Calculated properties

| formula | space group | case | experimental value | method | result |
|---|---|---|---|---|---|
| magnesium metasilicate (MgSiO3) | C2/m, #12 | +0.8% biaxial strain in the (001) plane | unstrained MgSiO3 (enstatite, Pbca): band gap 8.8 eV (300 K, normal-incidence specular reflectance) | DD-RSH-CAM | calculated direct band gap 9.042 eV |
| LiRb2TeF | P4/mmm, #123 | - | - | DFT-HSE06 | calculated direct band gap 1.651 eV |
| ScAl2N3 | I-4m2, #119 | +2% uniaxial strain along [001] | - | DFT-HSE06 | calculated direct band gap 3.584 eV |
| ScHfSbO6 | P312, #149 | - | - | DFT-HSE06 | calculated direct band gap 4.930 eV |
| Cd4HgSSe4 | R3m, #160 | +1.6% biaxial strain in the (0001) plane, other dimensions held | - | DFT-r2SCAN | calculated direct band gap 0.456 eV |
| BaSeBr | Immm, #71 | -4.5% uniaxial strain along [010], other dimensions held | - | DFT-r2SCAN | calculated direct band gap 2.045 eV |
| luzonite-type In0.75Ga0.25As | P-43m, #215 | - | In0.75Ga0.25As (alloy, F-43m): band gap 0.57 eV (13 K, photoluminescence) | LC-ωPBE | calculated direct band gap 4.652 eV |
| TlGa3Al2N6 | P3m1, #156 | - | - | DFT-HSE06 | calculated direct band gap 1.147 eV; hole effective mass (harmonic mean over directions) 0.747 mₑ |
| silver aluminum sulfide (AgAlS2) | P-4m2, #115 | at 1.5 GPa | AgAlS2 (chalcopyrite, I-42d) at ambient pressure: band gap 3.13 eV | DFT-r2SCAN | calculated direct band gap 2.160 eV |
| wurtzite magnesium selenide | - | - | MgSe (zinc blende, F-43m): band gap 4.05 eV (300 K) | MGGAC | calculated direct band gap 4.322 eV |
| CdZn2Te3 | C2221, #20 | - | - | DD-RSH-CAM | calculated direct band gap 2.196 eV |
| aluminum phosphide (AlP) | P42/mnm, #136 | +1.5% biaxial strain in the (100) plane | unstrained AlP (zincblende, F-43m): smallest direct gap 3.58 eV (300 K) | DFT-HSE06 | calculated direct band gap 2.356 eV |
| Be2CdHgSe4 | I-4, #82 | - | - | DFT-HSE06 | calculated direct band gap 2.230 eV |
| CaSnBr4 | C2/m, #12 | - | - | HSEsol | calculated direct band gap 3.307 eV |
| Na2Sb2STe2Se | P1, #1 | - | - | DFT-HSE06 | calculated direct band gap 0.930 eV; hole effective mass (harmonic mean over directions) 0.243 mₑ |
| RbK2InCl4 | P2/m, #10 | -1.5% biaxial strain in the (001) plane | - | mBJ | calculated direct band gap 4.384 eV |